DFT results

Crystal, Symmetry, measured, Functional, Result
4H-SiC crystal grown at 2200 °C (anion share 1) with Al incorporated at 10^20.2 cm⁻³, -, -, r²SCAN, log₁₀ of the valence-band hole concentration in cm⁻³ 19.77; acceptor level above the valence band maximum 0.160 eV; base-10 logarithm of the equilibrium solubility in cm⁻³ 20.65; supersaturation (μ − μ_sat) -0.480 eV
MgNb₂B₅(0001) slab, "R3̄m, No. 166", -, r2SCAN meta-GGA, H adsorption energy (r2SCAN) -0.22 eV; ΔE_ads(CH₃) at the r²SCAN level 0.88 eV; r²SCAN adsorption energy difference ΔE_H − ΔE_CH₃ -1.10 eV
Heusler Fe₂TiSb, -, -, r2SCAN meta-GGA, formation energy -0.15 eV per atom
InO(OH), "Pmn2₁, No. 31", volume 9.80 Å³/atom (diffraction), r2SCAN meta-GGA, atomic volume 10.0 Å³/atom
Na₃Bi₄Te₈(011̄3) slab, "P3̄m1, No. 164", -, r2SCAN meta-GGA, surface energy per unit area 0.24 J m-2
Ga4SbAs3, Pmn21, -, r²SCAN+rVV10, atomic volume 23.9 Å³/atom
Gd₃Sc₃OsPd₂, "P6̄2m, No. 189", -, r2SCAN meta-GGA, maximum on-site magnetic moment 7.23 μB; spontaneous magnetization 1.34 T; abs(P(EF)) 28 %; energy of the lowest non-ferromagnetic order relative to the ferromagnetic state 56 meV per magnetic atom
PbTi₂SnO₆(010) slab, "P1, No. 1", -, r²SCAN+rVV10, surface energy per unit area 0.53 J m-2
LiInO₂, "Pna2₁, No. 33", -, r²SCAN+rVV10, mh* along the heaviest direction 3.59 m_e; VB1–VB2 splitting at the VBM 0.04 eV; minimum interband spacing to the next-higher band over near-edge electron states 2.90 eV; minimum splitting between the top two valence bands near the VBM 0.00 eV; magnitude of the exchange splitting of the conduction band edge 0.00 eV; energy separation between the VBM and the opposite-spin valence band edge 0.00 eV
"HfO2: monoclinic HfO2 with 3 C and 1 Ti added, and 1 Hf and 1 O removed, in charge state +2, structure ac08c7", -, -, r2SCAN meta-GGA, energy difference ΔE with respect to the starting configuration -1.07 eV
Ga₂O₃, "P3̄m1, No. 164", "Ga2O3 (C2/m): volume 10.44 Å³/atom (273 K, diffraction)", r²SCAN+rVV10, atomic volume 10.3 Å³/atom
"Si: silicon with 3 O and 1 Si added, structure a5b53e", -, -, r2SCAN meta-GGA, energy difference ΔE with respect to the starting configuration -0.83 eV